First-principles data

When Ba2GaNbO6 in Fm-3m (-1.5% biaxial strain in the (111) plane) is calculated with optB88-vdW, the calculated direct band gap is 3.246 eV.
When rhombohedral AlGaN$_2$ in No. 160 (biaxial ε$_∥$ = +0.8%, (0001) plane) is calculated with M06-HF, the calculated direct band gap is 10.43 eV.
We ran HSE06 hybrid DFT on MgCu2SiTe4 in I-42m and found that its calculated direct band gap is 1.662 eV.
When alpha-V$_2$O$_5$ (+1% (001) biaxial strain, out-of-plane dimension fixed) is calculated with PBE0, the calculated direct band gap is 4.487 eV. Measurements on unstrained V2O5 (Pmmn) find a smallest direct gap of 2.3 eV (powder, diffuse reflectance).
When α-SnSe in No. 62 (uniaxial strain ε = +1.6% along [100]) is calculated with HSE06 hybrid DFT, the calculated direct band gap is 1.346 eV. Experiment gives unstrained SnSe (orthorhombic, Pnma) a smallest direct gap of 1.2 eV (300 K).
We ran vdW-DF-cx on tetragonal InGa$_2$AlP$_4$ in No. 121 and found that its calculated direct band gap is 1.583 eV.
When Cd2HgMg2S5 in R3m is calculated with HISS, the calculated direct band gap is 2.368 eV and the harmonic average of the effective mass of holes over crystal directions is 0.493 m_0.
When chalcostibite CuSbS$_2$ in No. 62 (under 6 GPa) is calculated with sX-LDA, the calculated direct band gap is 1.768 eV. Measurements on CuSbS2 (Pnma) at ambient pressure find a smallest direct gap of 1.45 eV (powder, diffuse reflectance).